Simulation summary

ordered Ga0.5Al0.5As (space group No. 156) was studied in GW (G0W0 from PBE), where its calculated lowest direct bandgap equals 1.542 eV.
L10 FeNi (space group P4/mmm) was studied in LDA (VWN), where its near-Fermi-level density of states (DOS, window half-width ≈ 0.2 eV) equals 0.677 states/eV per atom, its near-E_F spin polarization equals -24.55 % and its largest local spin magnetic moment μ_spin equals 2.468 μ_B. When FeNi (alloy, Fm-3m) is measured, the ordered moment is 2.6 μB (for Fe, neutron diffuse scattering).
B2 NiGa (space group Pm-3m) (-3% biaxial strain in the (110) plane, other dimensions held) was studied in GGA-PBEsol (remark: without LO-TO splitting), where its top zone-centre optical mode equals 268 cm^-1.
Co4NbTi (space group No. 216) (ε_biax = -3% in the (110) plane) was studied in GGA-PBEsol, where its D_calc equals 9.073 g cm⁻³, its avg. NN distance r_NN equals 2.390 Å, its distance from cobalt to the closest atom in its first coordination shell equals 2.253 Å, its longest Co bond length in the first coordination shell equals 2.400 Å and its relative change in the (110) interplanar spacing equals 2.385 %.
PbSrSn2O6 (space group Fm-3m) was studied in GGA-PBEsol, where its average electron effective mass equals 0.22 mₑ.
4H-SiC (ε_biax = +3% in the (0001) plane) was studied in GGA-PBE, where its strain energy equals 31.79 meV/atom and its mean in-plane stress (negative in compression) equals 15.30 GPa.
Within GFN1-xTB (tight binding), Mo4S3Se5 (space group Pm) (remark: doubtful: it relaxed to a cell whose proportions differ from the given one's by over 8%) is found to have an average electron effective mass of 0.89 mₑ.
A 2D sheet of MoSe2 (+0.5% uniaxial strain along the shortest lattice vector) was studied in GGA-PBE, where its electron affinity χ equals 3.92 eV.